Relaxed structures from a DFT study of interstitial Pt in As2Te3 (C2/m)

They can include metastable forms and reference structures, such as a clean host or a free molecule. Learned potentials proposed many of the starting structures, and made any amorphous part.

A periodic cell (As40PtTe60, charge +3, net moment 1 μB), relaxed in r2SCAN+rVV10:
101
Lattice="-14.6132 0 -0.0479 -6.4507 10.0542 -9.9761 -6.4507 -10.0542 -9.9761" pbc="T T T"
Te -14.829 0.007 -19.65
As -17.355 0.012 -18.576
Te -12.718 -1.999 -17.088
Te -20.023 0.097 -17.116
Te -12.71 2.034 -17.108
Te -23.837 0.028 -16.681
Te -16.414 2.018 -16.607
Te -16.454 -2.019 -16.529
As -19.002 -1.995 -15.757
As -11.623 -3.987 -15.552
As -11.647 0.006 -15.567
As -18.85 2.056 -15.574
As -11.648 4.024 -15.577
As -22.58 -1.972 -14.484
As -15.014 -4.022 -14.364
As -15.165 -0.093 -14.413
As -22.404 2.045 -14.427
As -15.118 3.98 -14.366
Te -10.295 -6.062 -13.404
Te -10.252 2.052 -13.388
Te -17.479 -4.055 -13.271
Pt -19.247 -1.967 -13.278
Te -10.347 -1.984 -13.35
Te -17.593 0.132 -13.327
Te -17.549 4.004 -13.325
Te -10.284 6.038 -13.316
Te -21.229 -3.805 -13.066
Te -13.983 -2.025 -12.86
Te -21.343 -0.051 -12.938
Te -14.045 1.956 -12.885
Te -21.367 4.014 -12.913
Te -13.982 -6.044 -12.843
Te -14.054 6.013 -12.838
As -9.32 -8.075 -11.437
As -9.411 -0.009 -11.354
As -9.33 4.021 -11.415
As -16.63 6.038 -11.417
As -9.347 8.009 -11.387
As -16.602 -6.167 -11.32
As -9.276 -3.98 -11.325
As -16.548 2.069 -11.287
As -16.427 -2.132 -11.237
Te -19.159 -2.04 -10.499
Te -19.174 -6.033 -10.379
Te -11.867 -8.04 -10.278
Te -11.795 -4.016 -10.321
Te -11.891 0.023 -10.285
Te -19.176 2.036 -10.347
Te -11.879 4.038 -10.294
Te -19.202 6.01 -10.334
Te -11.886 8.048 -10.293
Te -8.329 -6.023 -9.709
Te -8.365 -1.974 -9.653
Te -8.38 2.008 -9.666
Te -8.383 6.022 -9.652
Te -15.705 8.038 -9.654
Te -15.684 -8.098 -9.613
Te -15.596 -4.07 -9.582
Te -15.653 0.004 -9.6
Te -15.657 4.052 -9.628
As -18.305 -0.042 -8.76
As -18.303 -8.121 -8.628
As -10.875 -6.036 -8.575
As -18.189 -4.183 -8.552
As -10.886 2.061 -8.551
As -18.263 4.088 -8.592
As -10.917 6.022 -8.595
As -18.277 8.048 -8.615
As -10.9 -1.973 -8.52
Te -6.205 -4.004 -7.162
Te -13.467 -5.99 -7.14
Te -13.496 -1.99 -7.11
Te -6.198 0.039 -7.11
Te -13.522 2.017 -7.104
Te -6.204 4.024 -7.08
Te -13.586 5.965 -7.147
Te -17.356 -6.033 -6.697
Te -17.316 -2.012 -6.658
Te -17.347 6.069 -6.668
Te -9.974 -3.991 -6.617
Te -9.998 0.016 -6.613
Te -17.282 1.964 -6.592
Te -10.005 4.027 -6.621
As -12.417 -4.008 -5.605
As -5.15 -1.992 -5.627
As -12.447 0.013 -5.603
As -12.44 4.022 -5.599
As -5.139 2.053 -5.516
As -16.166 3.711 -4.728
As -16.055 -0.136 -4.464
As -16.024 -4.018 -4.445
As -8.652 -2.031 -4.383
As -8.628 2.004 -4.362
Te -11.091 -2.01 -3.343
Te -3.855 -0.035 -3.332
Te -11.076 2.041 -3.333
Te -14.97 1.956 -3.054
Te -14.925 -2.062 -2.923
Te -7.59 -0.006 -2.844
As -10.191 -0.055 -1.44
Te -12.773 -0.013 -0.407

A periodic cell (As40PtTe60, charge +3, net moment 1 μB), relaxed in r2SCAN+rVV10:
101
Lattice="-14.6132 0 -0.0479 -6.4507 10.0542 -9.9761 -6.4507 -10.0542 -9.9761" pbc="T T T"
Te -14.694 -0.003 -19.627
As -17.226 0.037 -18.581
Te -19.745 0.029 -17.174
Te -12.839 -2.252 -17.055
Te -12.543 2.158 -17.029
Te -22.932 0.153 -16.656
Te -16.384 -2.03 -16.619
Te -16.32 2.056 -16.637
Pt -24.983 -1.396 -16.25
As -18.809 -2.038 -15.564
As -18.761 2.04 -15.587
As -11.448 4.162 -15.553
As -11.787 0.344 -15.209
As -22.394 1.69 -14.543
As -15.108 -4.011 -14.393
As -14.989 0.005 -14.354
As -14.97 4.05 -14.367
As -22.195 -2.186 -14.273
Te -10.25 1.89 -13.574
Te -10.151 -2.075 -13.487
Te -17.548 -3.977 -13.365
Te -17.458 0.019 -13.386
Te -17.432 4.045 -13.421
Te -10.043 6.05 -13.339
Te -10.202 -6.053 -13.243
Te -14.041 -6.033 -12.867
Te -13.973 -2.034 -12.875
Te -21.252 -0.113 -12.895
Te -13.956 2.03 -12.82
Te -14.051 6.094 -12.773
Te -21.238 -4.124 -12.726
Te -20.948 4.317 -12.55
As -16.562 -6.021 -11.453
As -16.714 6.009 -11.505
As -9.297 -8.002 -11.398
As -16.574 -2.019 -11.444
As -9.344 -0.075 -11.386
As -16.562 1.963 -11.421
As -9.318 8.118 -11.372
As -9.329 -4.111 -11.305
As -9.221 4.09 -11.27
Te -19.443 5.93 -10.614
Te -11.859 -0.006 -10.353
Te -19.132 1.907 -10.399
Te -11.8 4.058 -10.351
Te -11.812 -8.029 -10.289
Te -19.104 -6.034 -10.263
Te -11.854 -4.025 -10.293
Te -19.12 -2.001 -10.344
Te -11.834 8.102 -10.305
Te -15.581 -7.968 -9.745
Te -15.607 -4 -9.709
Te -15.608 0.004 -9.693
Te -8.369 1.939 -9.659
Te -15.732 4.052 -9.71
Te -8.332 -5.998 -9.609
Te -8.366 -1.976 -9.644
Te -8.383 6.022 -9.597
Te -15.815 8.103 -9.601
As -18.442 8.111 -8.78
As -18.289 3.879 -8.743
As -18.062 -7.856 -8.551
As -18.128 -3.975 -8.614
As -10.902 -1.998 -8.559
As -18.125 -0.065 -8.589
As -10.914 2.011 -8.597
As -10.947 6.05 -8.551
As -10.897 -6.008 -8.523
Te -6.349 3.774 -7.265
Te -13.53 2.038 -7.185
Te -13.438 -6.011 -7.092
Te -6.124 -3.963 -7.085
Te -13.478 -1.993 -7.133
Te -6.161 -0.09 -7.126
Te -13.523 6.077 -7.123
Te -17.171 -5.941 -6.694
Te -9.945 -3.974 -6.665
Te -17.204 -1.986 -6.652
Te -9.997 0.035 -6.659
Te -17.356 2.109 -6.713
Te -10.031 4.02 -6.653
Te -17.52 6.083 -6.631
As -5.205 1.937 -5.658
As -12.477 4.024 -5.651
As -5.44 5.74 -5.734
As -12.366 -3.965 -5.597
As -5.03 -2.001 -5.564
As -12.441 0.044 -5.65
As -8.623 -1.98 -4.379
As -15.922 0.051 -4.425
As -8.664 1.995 -4.393
As -15.924 4.052 -4.35
As -15.672 -3.934 -4.208
Te -11.08 -1.949 -3.413
Te -11.1 2.05 -3.379
Te -3.743 0.041 -3.332
Te -7.578 0.016 -2.852
Te -14.837 2.051 -2.915
Te -14.786 -1.815 -2.834
As -10.193 0.05 -1.428
Te -12.739 0.124 -0.352

A periodic cell (As20PtTe30, charge +3, net moment 1 μB), relaxed in r2SCAN+rVV10 with forces of up to 0.12 eV/Å left:
51
Lattice="-0.8559 0 9.9521 7.3066 -10.0542 0.0239 7.3066 10.0542 0.0239" pbc="T T T"
Te 5.381 -6.084 0.318
Te 12.743 0.092 0.302
Te 5.409 -2.047 0.364
Te 5.465 2.001 0.384
Te 5.412 6.068 0.369
As 2.859 -2.088 1.413
As 10.194 -3.893 1.478
As 10.148 0.125 1.463
As 3.062 2.001 1.537
As 10.119 4.001 1.46
Te 7.453 -8.037 2.73
Te 7.464 -3.99 2.71
Te 7.526 0.009 2.713
Te 7.455 8.035 2.666
Te 7.463 4.037 2.75
Te 3.619 -4.015 3.363
Te 10.945 -2.02 3.383
Te 10.938 2.024 3.377
Te 3.697 4.043 3.436
Te 3.663 -0.015 3.451
As 8.513 -5.955 4.184
As 8.443 -2.005 4.227
As 1.161 -0.059 4.159
As 8.424 6.06 4.21
As 8.476 2.028 4.278
As 5.322 2.001 5.733
As 5.283 -5.968 5.801
As 5.351 -2.025 5.79
As 12.556 -0.075 5.832
As 5.326 6.031 5.77
Te 10.089 4.04 6.539
Te 10.127 -4.013 6.626
Te 2.847 -2.003 6.602
Te 10.064 -0.025 6.552
Te 2.851 2.001 6.608
Te 6.309 -8.044 7.25
Te 6.307 -4.013 7.32
Te 6.319 -0.01 7.261
Te 6.254 4.023 7.292
Te 6.3 8.017 7.284
As 3.593 -3.929 8.549
As 10.877 -2.144 8.544
As 3.653 0.028 8.54
As 10.698 2.026 8.46
As 3.609 3.904 8.525
Te 8.349 -2.05 9.626
Te 1.077 0.064 9.642
Te 8.296 2.03 9.609
Te 8.354 6.071 9.628
Te 8.326 -6.12 9.704
Pt 6.454 -8.04 9.965

A periodic cell (As40PtTe60, charge +3, net moment 1 μB), relaxed in r2SCAN+rVV10:
101
Lattice="-14.6132 0 -0.0479 -6.4507 10.0542 -9.9761 -6.4507 -10.0542 -9.9761" pbc="T T T"
Te -14.756 0.047 -19.679
As -17.374 0.049 -18.485
Te -12.609 1.99 -17.16
Te -12.616 -2.021 -17.087
Te -19.877 -0.009 -17.102
Te -16.404 -2.03 -16.609
Te -23.659 -0.023 -16.628
Te -16.431 2.002 -16.639
As -11.577 4.068 -15.669
As -11.579 -4.051 -15.591
As -18.823 -2.046 -15.558
As -11.485 -0.05 -15.614
As -18.832 2.007 -15.532
As -15.145 -4.022 -14.428
As -22.387 -2.016 -14.392
As -15.095 -0.037 -14.386
As -22.382 1.991 -14.378
As -15.081 4.004 -14.367
Te -10.307 -6.045 -13.356
Te -17.563 -4.042 -13.37
Te -17.543 -0.009 -13.377
Te -17.531 4.014 -13.37
Te -10.232 -2.027 -13.32
Te -10.205 2.007 -13.302
Te -10.209 6.013 -13.306
Te -14.092 -6.059 -12.886
Te -21.35 -4.047 -12.896
Te -14.033 -2.04 -12.891
Te -21.3 -0.031 -12.889
Te -14.017 1.981 -12.865
Te -21.29 4 -12.865
Te -14.015 6 -12.866
As -9.513 -8.087 -11.461
As -16.594 -6.122 -11.496
As -9.362 -3.957 -11.46
As -16.599 1.993 -11.456
As -16.603 -2.036 -11.419
As -9.312 0.02 -11.364
As -16.601 6.018 -11.402
As -9.379 7.891 -11.446
As -9.3 3.955 -11.344
Te -19.157 -2.053 -10.35
Te -19.166 2.006 -10.379
Te -11.94 -8.079 -10.281
Te -19.212 -6.116 -10.305
Te -11.889 -4.032 -10.312
Te -11.855 -0.016 -10.311
Te -11.847 3.996 -10.298
Te -19.149 6.049 -10.331
Te -11.881 8 -10.299
Pt -21.065 -8.061 -10.03
Te -15.578 -8.051 -9.725
Te -8.323 -6.117 -9.694
Te -15.64 -4.019 -9.706
Te -8.365 -2.065 -9.68
Te -15.67 -0.011 -9.707
Te -15.661 3.996 -9.696
Te -8.361 6.042 -9.654
Te -15.625 8.013 -9.693
Te -8.347 1.983 -9.627
As -18.218 0.033 -8.662
As -18.139 -3.907 -8.559
As -10.912 -2.034 -8.604
As -10.916 1.99 -8.551
As -18.204 3.969 -8.641
As -10.914 6.023 -8.585
As -18.004 -8.039 -8.546
As -10.955 -6.082 -8.535
As -18.153 7.944 -8.549
Te -6.203 -4.007 -7.169
Te -13.443 -6.043 -7.137
Te -13.498 -2.022 -7.143
Te -6.226 -0.01 -7.142
Te -13.499 1.998 -7.139
Te -6.216 4.016 -7.118
Te -13.484 6.02 -7.115
Te -17.308 -2.028 -6.7
Te -17.308 1.981 -6.705
Te -17.284 6.018 -6.687
Te -17.267 -6.026 -6.629
Te -9.974 -4.05 -6.649
Te -9.986 -0.034 -6.635
Te -9.976 3.989 -6.627
As -12.398 -3.998 -5.61
As -5.157 -1.995 -5.649
As -12.437 -0.024 -5.639
As -5.13 1.997 -5.627
As -12.424 4.017 -5.617
As -8.681 1.978 -4.477
As -15.911 -4.072 -4.386
As -8.669 -2.077 -4.422
As -16.03 4.037 -4.394
As -15.947 -0.083 -4.338
Te -11.093 -2.024 -3.38
Te -3.808 -0.045 -3.4
Te -11.083 1.978 -3.369
Te -14.865 -2.063 -2.863
Te -7.622 -0.032 -2.896
Te -14.907 1.994 -2.85
As -10.11 0.012 -1.496
Te -12.743 0.05 -0.34

A periodic cell (As20PtTe30, charge +1, net moment 1 μB), relaxed in r2SCAN+rVV10 with forces of up to 0.11 eV/Å left:
51
Lattice="-0.8559 0 9.9521 7.3066 -10.0542 0.0239 7.3066 10.0542 0.0239" pbc="T T T"
Te 5.362 2.04 0.346
Te 5.356 6.004 0.349
Te 5.507 -6.03 0.441
Te 5.412 -1.937 0.363
Te 12.719 -0.062 0.385
As 10.086 -4.023 1.219
As 2.787 2.013 1.198
As 2.851 -2.042 1.274
As 10.158 0.04 1.304
As 10.366 4.022 1.625
Te 7.399 -8.057 2.774
Te 7.401 -4.006 2.776
Te 7.54 0.02 2.888
Te 7.538 8.028 2.88
Te 7.539 4.022 2.999
Te 3.492 4.022 3.14
Te 11.036 -2.021 3.405
Te 3.735 0.013 3.379
Te 3.776 -3.975 3.45
Te 11.085 1.966 3.471
As 8.365 -6.034 4.229
As 1.212 0.083 4.244
As 8.519 -2.092 4.275
As 8.626 1.966 4.373
As 8.62 6.081 4.369
Pt 5.457 4.024 4.9
As 4.894 1.654 5.339
As 4.891 6.392 5.341
As 5.265 -6.028 5.808
As 5.382 -2.036 5.802
As 12.685 0.029 5.825
Te 9.945 -4.024 6.633
Te 2.883 -2.027 6.601
Te 10.187 0.021 6.626
Te 2.64 2.017 6.607
Te 10.109 4.021 6.746
Te 6.276 0.108 7.156
Te 6.275 7.938 7.154
Te 6.268 -8.018 7.346
Te 6.388 4.024 7.341
Te 6.27 -4.045 7.35
As 3.882 4.026 8.45
As 10.904 -2.005 8.509
As 3.6 -0.004 8.478
As 3.652 -4.01 8.621
As 10.953 2.004 8.642
Te 8.365 -6.036 9.501
Te 8.33 -1.895 9.509
Te 1.027 -0.111 9.484
Te 8.396 2.069 9.728
Te 8.403 5.977 9.729

A periodic cell (As20PtTe30, charge +4), relaxed in HSE06:
51
Lattice="-0.8559 0 9.9521 7.3066 -10.0542 0.0239 7.3066 10.0542 0.0239" pbc="T T T"
Pt 7.307 -4.022 0.024
Te 5.44 -5.964 0.239
Te 5.435 -2.088 0.241
Te 12.698 0.053 0.38
Te 5.393 1.961 0.358
Te 5.418 6.035 0.39
As 2.878 -2.128 1.404
As 10.194 4.136 1.432
As 10.206 0.186 1.48
As 2.899 1.828 1.459
As 10.35 -4.021 1.62
Te 7.497 -8.106 2.684
Te 7.441 -4.025 2.718
Te 7.49 0.061 2.669
Te 7.57 4.033 2.657
Te 7.575 8.033 2.663
Te 3.634 -4.021 3.324
Te 3.647 -0.001 3.357
Te 10.944 2.01 3.384
Te 10.962 -1.994 3.494
Te 3.665 4.006 3.462
As 8.495 -6.131 4.15
As 8.482 -1.913 4.143
As 1.159 -0.03 4.183
As 8.451 2.038 4.199
As 8.48 6.029 4.228
As 12.615 -0.028 5.828
As 5.291 2.041 5.793
As 5.279 6.034 5.774
As 5.276 -6.13 5.858
As 5.263 -1.913 5.851
Te 2.785 -1.994 6.517
Te 10.103 4.005 6.533
Te 10.123 -0.001 6.641
Te 2.804 2.01 6.623
Te 10.125 -4.023 6.679
Te 6.27 -8.105 7.331
Te 6.318 -4.018 7.283
Te 6.259 0.063 7.317
Te 6.183 4.031 7.339
Te 6.189 8.032 7.344
As 3.408 -4.021 8.381
As 3.554 0.183 8.523
As 10.861 1.826 8.542
As 10.874 -2.126 8.594
As 3.573 4.139 8.573
Te 1.059 0.05 9.624
Te 8.37 1.959 9.642
Te 8.342 6.03 9.613
Te 8.322 -5.956 9.762
Te 8.32 -2.082 9.762

A periodic cell (As20PtTe30, charge +2), relaxed in HSE06:
51
Lattice="-0.8559 0 9.9521 7.3066 -10.0542 0.0239 7.3066 10.0542 0.0239" pbc="T T T"
Te 12.652 -0.044 0.226
Te 5.45 -5.993 0.294
Te 5.438 -1.952 0.372
Te 5.279 2.017 0.437
Te 5.348 5.902 0.674
As 10.059 -4.204 1.317
As 10.144 0.026 1.257
As 2.953 -1.967 1.447
As 2.754 1.945 1.428
As 10.337 4.151 1.396
Te 7.263 -8.129 2.557
Te 7.346 -3.946 2.684
Te 7.557 -0.066 2.898
Te 7.612 4.24 2.929
Te 7.55 8.017 2.863
Te 11.178 -2.064 3.337
Te 3.869 -3.926 3.389
Te 3.586 0.113 3.427
Te 3.266 3.995 3.405
Pt 5.484 5.816 3.35
Te 10.974 1.958 3.524
As 8.036 -6.077 4.09
As 1.067 0.107 4.154
As 8.639 -2.177 4.261
As 8.501 1.969 4.351
As 8.788 6.125 4.434
As 12.413 0.041 5.546
As 5.131 -5.998 5.633
As 5.342 -1.953 5.756
As 5.399 1.967 5.835
As 5.223 5.966 5.782
Te 9.988 -4.051 6.466
Te 2.865 -1.924 6.605
Te 9.995 -0.022 6.607
Te 10.014 4.088 6.633
Te 2.894 2.05 6.651
Te 6.229 8.06 7.012
Te 6.143 -8.036 7.055
Te 6.249 -4.026 7.138
Te 6.341 -0.011 7.348
Te 6.346 4.003 7.255
As 10.723 -1.942 8.338
As 3.589 -3.933 8.456
As 10.985 2.05 8.614
As 3.556 3.814 8.596
As 3.622 -0.008 8.656
Te 8.361 -6.101 9.551
Te 8.34 -1.995 9.55
Te 1.081 -0.089 9.592
Te 8.422 2.098 9.685
Te 8.474 6.072 9.713

A periodic cell (As20PtTe30, charge +1, net moment 1 μB), relaxed in HSE06:
51
Lattice="-0.8559 0 9.9521 7.3066 -10.0542 0.0239 7.3066 10.0542 0.0239" pbc="T T T"
Te 5.396 -6.119 0.309
Te 12.617 -0.018 0.301
Te 5.394 2.104 0.309
Te 5.314 6.056 0.278
Te 5.483 -2.009 0.457
As 10.086 -3.994 1.16
As 10.081 -0.023 1.159
As 2.885 1.996 1.26
As 10.194 4.042 1.287
As 3.069 -2.007 1.619
Te 7.599 -8.028 2.941
Te 7.473 -4.068 2.879
Te 7.47 0.046 2.881
Te 7.601 4.014 2.946
Te 7.576 8.044 3.012
Te 10.855 -2.01 3.108
Te 3.796 -4.04 3.425
Te 3.794 0.022 3.427
Te 3.839 4.05 3.442
Te 11.142 1.986 3.466
As 8.479 -2.011 4.247
As 1.352 0.041 4.348
As 8.63 -5.949 4.357
As 8.627 1.927 4.359
As 8.663 5.995 4.377
Pt 12.729 -2.009 4.935
As 12.111 0.327 5.394
As 4.807 5.708 5.37
As 5.283 -5.987 5.741
As 5.288 1.968 5.746
As 5.245 -2.009 5.837
Te 9.855 -4.041 6.634
Te 9.853 0.023 6.636
Te 2.832 1.943 6.627
Te 10.135 4.094 6.648
Te 2.799 -2.009 6.767
Te 6.196 -8.142 7.058
Te 6.196 4.121 7.063
Te 6.227 -4.018 7.328
Te 6.23 -0.004 7.331
Te 6.4 8.047 7.334
As 3.546 4.011 8.434
As 11.259 -2.008 8.459
As 10.852 2.025 8.459
As 3.635 -4.014 8.641
As 3.639 -0.006 8.645
Te 8.347 -6.145 9.502
Te 8.358 -2.01 9.501
Te 8.347 2.125 9.502
Te 1.116 -0.01 9.717
Te 8.421 6.044 9.743

A periodic cell (As20PtTe30), relaxed in HSE06:
51
Lattice="-0.8559 0 9.9521 7.3066 -10.0542 0.0239 7.3066 10.0542 0.0239" pbc="T T T"
Te 5.363 -6.067 0.331
Te 12.656 0.001 0.343
Te 5.366 2.051 0.331
Te 5.353 6.037 0.316
Te 5.456 -2.012 0.44
As 10.119 -4.005 1.2
As 10.113 -0.014 1.199
As 2.847 1.994 1.261
As 10.152 4.047 1.293
As 3.03 -2.005 1.606
Te 7.439 -4.041 2.783
Te 7.437 0.018 2.785
Te 7.546 -8.046 2.911
Te 7.547 4.033 2.919
Te 7.567 8.045 2.988
Te 10.844 -2.011 3.143
Te 3.757 -4.043 3.414
Te 3.757 0.023 3.416
Te 11.033 1.967 3.413
Te 3.729 4.063 3.393
As 8.431 -2.011 4.195
As 8.554 -5.954 4.278
As 1.324 0.036 4.336
As 8.554 1.932 4.279
As 8.634 6.002 4.365
Pt 5.437 8.046 4.926
As 12.22 0.364 5.381
As 4.919 5.672 5.353
As 5.347 -5.99 5.814
As 5.243 -2.009 5.842
As 5.354 1.97 5.816
Te 2.875 1.973 6.604
Te 10.175 4.064 6.625
Te 10.003 -4.029 6.656
Te 2.784 -2.01 6.706
Te 9.996 0.01 6.661
Te 6.24 -8.099 7.186
Te 6.244 4.079 7.187
Te 6.384 8.051 7.343
Te 6.242 -3.99 7.368
Te 6.247 -0.033 7.371
As 11.237 -2.005 8.463
As 10.89 2.007 8.486
As 3.586 4.032 8.458
As 3.611 -4.02 8.628
As 3.617 0.001 8.633
Te 8.355 -6.124 9.498
Te 8.36 -2.012 9.534
Te 8.354 2.104 9.501
Te 1.091 -0.012 9.688
Te 8.395 6.048 9.715

A periodic cell (As20PtTe30, charge +2, net moment 2 μB), relaxed in HSE06:
51
Lattice="-0.8559 0 9.9521 7.3066 -10.0542 0.0239 7.3066 10.0542 0.0239" pbc="T T T"
Te 5.415 -6.046 0.329
Te 12.651 -0.006 0.331
Te 5.422 -1.985 0.359
Te 5.337 2.011 0.373
Te 5.34 6.024 0.535
As 10.036 -4.048 1.196
As 10.147 0.067 1.348
As 2.814 1.925 1.336
As 2.979 -2.032 1.436
As 10.274 4.072 1.418
Te 7.36 -4.014 2.59
Te 7.389 -8.032 2.69
Te 7.448 -0.022 2.754
Te 7.521 4.184 2.885
Te 7.503 7.872 2.858
Pt 5.393 6.011 3.291
Te 3.831 -4.007 3.372
Te 10.903 -1.998 3.381
Te 3.551 3.981 3.371
Te 3.525 0.068 3.452
Te 10.901 1.949 3.473
As 8.316 -5.96 4.125
As 8.379 -2.115 4.157
As 1.04 0.048 4.198
As 8.432 1.956 4.256
As 8.745 6.03 4.392
As 5.247 -6.01 5.73
As 12.521 0.038 5.708
As 5.311 -2.006 5.778
As 5.346 1.977 5.783
As 5.23 6.019 5.778
Te 10.051 -4.041 6.546
Te 2.84 -1.987 6.609
Te 2.878 2.039 6.641
Te 10.097 4.039 6.627
Te 10.086 -0.03 6.661
Te 6.27 8.078 7.133
Te 6.215 -8.039 7.193
Te 6.28 -4.032 7.218
Te 6.328 4.009 7.213
Te 6.278 -0.017 7.3
As 3.586 -4.003 8.511
As 10.847 -1.926 8.487
As 3.579 3.913 8.533
As 3.62 0.011 8.582
As 10.928 2.009 8.595
Te 8.369 -6.081 9.532
Te 8.361 -1.986 9.552
Te 1.092 -0.065 9.606
Te 8.396 2.076 9.652
Te 8.445 6.04 9.699

A periodic cell (As20PtTe30, charge +4), relaxed in DD-RSH-CAM:
51
Lattice="-0.8559 0 9.9521 7.3066 -10.0542 0.0239 7.3066 10.0542 0.0239" pbc="T T T"
Pt 7.307 -4.022 0.024
Te 5.432 -5.953 0.256
Te 5.428 -2.099 0.255
Te 12.717 0.055 0.387
Te 5.416 1.959 0.36
Te 5.452 6.035 0.396
As 2.845 -2.109 1.405
As 2.882 1.863 1.448
As 10.16 4.116 1.432
As 10.188 0.151 1.472
As 10.355 -4.021 1.605
Te 7.497 -8.088 2.684
Te 7.45 -4.025 2.734
Te 7.487 0.045 2.669
Te 7.55 4.029 2.678
Te 7.557 8.036 2.683
Te 3.615 -4.021 3.325
Te 3.639 0.005 3.362
Te 10.936 2.007 3.389
Te 10.973 -1.998 3.499
Te 3.678 4.007 3.468
As 8.496 -6.125 4.181
As 8.483 -1.918 4.173
As 1.145 -0.017 4.203
As 8.438 2.024 4.216
As 8.468 6.029 4.266
As 5.291 6.034 5.736
As 5.276 -6.124 5.827
As 5.259 -1.916 5.821
As 12.63 -0.014 5.808
As 5.302 2.027 5.775
Te 2.773 -1.998 6.512
Te 10.091 4.007 6.526
Te 10.131 0.004 6.635
Te 2.81 2.008 6.62
Te 10.145 -4.023 6.677
Te 6.271 -8.086 7.332
Te 6.308 -4.016 7.266
Te 6.262 0.045 7.316
Te 6.201 4.026 7.319
Te 6.209 8.034 7.324
As 3.402 -4.023 8.396
As 3.573 0.148 8.531
As 10.907 -2.105 8.595
As 10.878 1.861 8.553
As 3.606 4.12 8.573
Te 1.04 0.051 9.618
Te 8.348 1.956 9.64
Te 8.306 6.029 9.607
Te 8.331 -5.945 9.746
Te 8.327 -2.092 9.748

A periodic cell (As20PtTe30, charge +3, net moment 1 μB), relaxed in DD-RSH-CAM:
51
Lattice="-0.8559 0 9.9521 7.3066 -10.0542 0.0239 7.3066 10.0542 0.0239" pbc="T T T"
Te 5.5 -6.066 0.343
Te 5.489 -1.987 0.338
Te 5.337 2.012 0.321
Te 12.65 -0.001 0.367
Te 5.373 6.046 0.568
As 10.032 -3.993 1.224
As 3.013 -2.063 1.404
As 10.038 0.116 1.389
As 2.713 1.887 1.362
As 10.317 4.05 1.441
Te 7.526 -8.061 2.848
Te 7.512 -4.031 2.814
Te 7.492 0.029 2.809
Te 7.664 4.179 2.913
Te 7.657 7.834 2.927
Te 11.017 -1.941 3.297
Te 3.806 3.972 3.271
Pt 5.496 6.063 3.289
Te 3.994 -4.038 3.396
Te 3.667 0.071 3.465
Te 10.984 1.925 3.479
As 8.584 -2.115 4.319
As 1.174 0.033 4.321
As 8.49 1.971 4.322
As 8.693 -5.861 4.367
As 8.925 6.013 4.503
As 5.203 -6.03 5.63
As 5.182 -2.022 5.623
As 12.434 0.036 5.637
As 5.093 1.982 5.584
As 5.107 6.036 5.721
Te 9.799 -4.014 6.371
Te 2.754 -2.026 6.624
Te 10.081 4.011 6.649
Te 10.008 -0.025 6.705
Te 2.674 2.036 6.673
Te 6.2 4.017 7.04
Te 6.185 -8.076 7.142
Te 6.262 -4.023 7.085
Te 6.156 0.022 7.121
Te 6.209 8.045 7.067
As 3.665 -4.036 8.506
As 10.848 -1.807 8.6
As 3.673 -0.031 8.583
As 10.978 2.042 8.615
As 3.516 3.828 8.567
Te 8.313 -6.081 9.601
Te 8.321 -1.96 9.579
Te 1.07 -0.141 9.642
Te 8.383 2.148 9.653
Te 8.502 6.019 9.72

A periodic cell (As20PtTe30, charge +2), relaxed in DD-RSH-CAM:
51
Lattice="-0.8559 0 9.9521 7.3066 -10.0542 0.0239 7.3066 10.0542 0.0239" pbc="T T T"
Te 12.66 -0.054 0.234
Te 5.464 -6.011 0.286
Te 5.465 -1.947 0.366
Te 5.29 2.035 0.443
Te 5.338 5.916 0.653
As 10.024 -4.174 1.332
As 10.133 0.013 1.286
As 2.736 1.966 1.419
As 10.327 4.132 1.399
As 2.959 -1.957 1.454
Te 7.243 -8.135 2.54
Te 7.329 -3.936 2.65
Te 7.548 -0.043 2.896
Te 7.637 4.229 2.94
Te 7.576 8.002 2.854
Te 11.138 -2.077 3.32
Pt 5.507 5.833 3.341
Te 3.91 -3.933 3.398
Te 3.583 0.124 3.447
Te 3.262 3.997 3.427
Te 11.012 1.948 3.515
As 8.02 -6.076 4.079
As 1.056 0.101 4.167
As 8.601 -2.159 4.261
As 8.525 1.969 4.38
As 8.824 6.113 4.46
As 12.398 0.044 5.533
As 5.121 -5.998 5.611
As 5.331 -1.967 5.741
As 5.425 1.967 5.83
As 5.232 5.969 5.773
Te 9.991 -4.06 6.458
Te 2.852 -1.925 6.608
Te 9.975 -0.032 6.613
Te 2.905 2.045 6.633
Te 9.992 4.082 6.625
Te 6.138 -8.044 7.044
Te 6.224 8.064 7.039
Te 6.251 -4.038 7.134
Te 6.363 4.006 7.276
Te 6.345 -0.026 7.358
As 10.752 -1.954 8.363
As 3.614 -3.934 8.485
As 3.634 0.02 8.634
As 10.971 2.029 8.59
As 3.57 3.846 8.59
Te 8.342 -6.095 9.54
Te 8.319 -2.001 9.558
Te 1.071 -0.09 9.583
Te 8.399 2.099 9.683
Te 8.472 6.075 9.723

A periodic cell (As20PtTe30, charge +1, net moment 1 μB), relaxed in DD-RSH-CAM:
51
Lattice="-0.8559 0 9.9521 7.3066 -10.0542 0.0239 7.3066 10.0542 0.0239" pbc="T T T"
Te 5.4 -6.129 0.31
Te 12.609 -0.021 0.296
Te 5.399 2.113 0.31
Te 5.305 6.06 0.273
Te 5.522 -2.009 0.427
As 10.049 -4.008 1.177
As 10.045 -0.01 1.178
As 2.857 1.984 1.299
As 10.166 4.051 1.324
As 3.053 -2.006 1.6
Te 7.632 -8.06 2.938
Te 7.493 -4.074 2.887
Te 7.488 0.051 2.889
Te 7.636 4.046 2.941
Te 7.653 8.045 3.005
Te 10.9 -2.01 3.089
Te 3.864 -4.057 3.434
Te 3.861 0.041 3.436
Te 11.178 1.982 3.417
Te 3.878 4.054 3.393
As 8.534 -2.012 4.265
As 8.68 -5.946 4.375
As 1.405 0.043 4.374
As 8.675 1.924 4.375
As 8.718 5.995 4.404
Pt 12.708 -2.009 4.982
As 12.103 0.327 5.403
As 4.799 5.708 5.382
As 5.227 -5.998 5.715
As 5.233 1.98 5.721
As 5.215 -2.009 5.783
Te 9.799 -4.049 6.593
Te 9.798 0.031 6.594
Te 2.772 1.958 6.621
Te 10.075 4.079 6.644
Te 2.773 -2.009 6.755
Te 6.167 -8.157 7.085
Te 6.169 4.137 7.091
Te 6.219 -4.027 7.284
Te 6.221 0.005 7.289
Te 6.422 8.048 7.357
As 11.236 -2.008 8.468
As 10.838 2.044 8.475
As 3.531 3.991 8.451
As 3.658 -4.001 8.642
As 3.66 -0.019 8.645
Te 8.302 -6.163 9.524
Te 8.366 -2.011 9.47
Te 8.302 2.143 9.524
Te 1.109 -0.051 9.735
Te 8.416 6.084 9.761
